Calculated properties

ScAl2Ga6 in P6/mmm / vdW-DF-cx / N(E) within ~0.2 eV of EF: 0.435 states/eV per atom
AlZnV₄C₂ in P6̄m2, uniaxial [11̄00] strain of +3%, laterally clamped / HISS / N(E) within ~0.2 eV of EF: 0.452 states/eV per atom / strain energy per atom: 10.74 meV/atom / stress along the uniaxial loading direction (positive for tension): 9.541 GPa
InAg₂Gd₂ in P4/mbm / HSEsol / N(E) within ~0.2 eV of EF: 0.410 states/eV per atom / spin polarisation near the Fermi level: 0.09 % / largest atomic spin magnetic moment: 7.238 μ_B
RuNb₂ in P3̄m1 / WC / N(E) within ~0.2 eV of EF: 0.492 states/eV per atom
Ru3Pt2NiAl2 in P4/mmm, +3.6% shear strain between [001] and [110] / LAK / N(E) within ~0.2 eV of EF: 0.929 states/eV per atom
RuRbCs₂F₆ in I4/m / PBEsol / N(E) within ~0.2 eV of EF: 0.820 states/eV per atom / spin polarisation near the Fermi level: -99.98 % / largest atomic spin magnetic moment: 0.613 μ_B
AuRh₂Ge in Fm3̄m, in the Rh₂CuGe lattice / HSE06 / N(E) within ~0.2 eV of EF: 0.187 states/eV per atom / mean Fermi velocity ⟨vF⟩: 8.546 10⁵ m/s / GH: 38.33 GPa / isotropic Young's modulus in the Voigt–Reuss–Hill (VRH) scheme: 111.3 GPa / elastic stiffness c11: 458.8 GPa / elastic stiffness c12: 351.1 GPa
InAlCo₄Zr₄ in C2/m / PBEsol / N(E) within ~0.2 eV of EF: 0.953 states/eV per atom
Ga₃PdCa₃Ge₂ in P6̄2m, (0001) plane strained biaxially by +3% / HSE06 / N(E) within ~0.2 eV of EF: 0.229 states/eV per atom
GaNi₃ in I4/mmm, +1.5% uniaxial strain parallel to [110] / optB86b-vdW (remark: doubtful: the average over energy may be far from the value at the Fermi level itself, and can even change the other way) / N(E) within ~0.2 eV of EF: 1.216 states/eV per atom
Ca4AuO5 in I4/m / r²SCAN / N(E) within ~0.2 eV of EF: 0.447 states/eV per atom
Ni₂TiTa in P4/mmm / LAK / N(E) within ~0.2 eV of EF: 1.270 states/eV per atom / mean Fermi velocity ⟨vF⟩: 3.029 10⁵ m/s
Fe₆Mn in C2/m, +1% uniaxial strain parallel to [010] / N12 (remark: not the ground state) / N(E) within ~0.2 eV of EF: 1.664 states/eV per atom / spin polarisation near the Fermi level: -5.31 % / largest atomic spin magnetic moment: 0.766 μ_B
Cu₂Mo in I4/mmm / HSEsol / N(E) within ~0.2 eV of EF: 0.525 states/eV per atom / mean Fermi velocity ⟨vF⟩: 6.405 10⁵ m/s / GH: 70.11 GPa / isotropic Young's modulus in the Voigt–Reuss–Hill (VRH) scheme: 188.3 GPa / elastic stiffness c11: 309.5 GPa / elastic stiffness c12: 141.9 GPa
BaCaTaNbO6 in F-43m, +3% uniaxial strain along [001], other dimensions held / HSE06 / N(E) within ~0.2 eV of EF: 0.232 states/eV per atom / strain energy per atom: 12.15 meV/atom / stress along the uniaxial loading direction (positive for tension): 9.304 GPa
Pd₂Ni in C2/m, P = 16 GPa / r²SCAN / N(E) within ~0.2 eV of EF: 0.802 states/eV per atom / spin polarisation near the Fermi level: -67.26 % / largest atomic spin magnetic moment: 1.047 μ_B
Sn₃NiBa in I4mm / r²SCAN / N(E) within ~0.2 eV of EF: 0.364 states/eV per atom
Mn₂Ti₇ in C2/m, (001) plane strained biaxially by +1.6% / vdW-DF-C09 / N(E) within ~0.2 eV of EF: 1.054 states/eV per atom
PdPt₇ in Fm3̄m / PBEsol / N(E) within ~0.2 eV of EF: 1.830 states/eV per atom / GH: 71.27 GPa / isotropic Young's modulus in the Voigt–Reuss–Hill (VRH) scheme: 197.1 GPa / elastic stiffness c11: 348.3 GPa / elastic stiffness c12: 246.6 GPa / elastic stiffness c44: 89.35 GPa
CuNiY in Pmma / HISS / N(E) within ~0.2 eV of EF: 0.427 states/eV per atom
Al₅AuMoNb in Pmm2 / BEEF-vdW / N(E) within ~0.2 eV of EF: 0.357 states/eV per atom
L12 Fe₃Ge, -1% uniaxial strain parallel to [001] / PBEsol+SOC / N(E) within ~0.2 eV of EF: 0.774 states/eV per atom / largest atomic spin magnetic moment: 2.143 μ_B / maximum absolute m_orb over all atomic sites: 0.057 μ_B; vs observed: unstrained Fe3Ge (Pm-3m): ordered moment 2.2 μB (for Fe, by magnetisation measurements)
Bi₃Se₄ in R3̄m, (0001) plane strained biaxially by -2% / mBEEF / N(E) within ~0.2 eV of EF: 0.430 states/eV per atom
TaSnTiS₆ in P3m1, +1% uniaxial strain parallel to [112̄0] / r2SCAN+D3(BJ) / N(E) within ~0.2 eV of EF: 0.308 states/eV per atom / strain energy per atom: 0.921 meV/atom / stress along the uniaxial loading direction (positive for tension): 1.412 GPa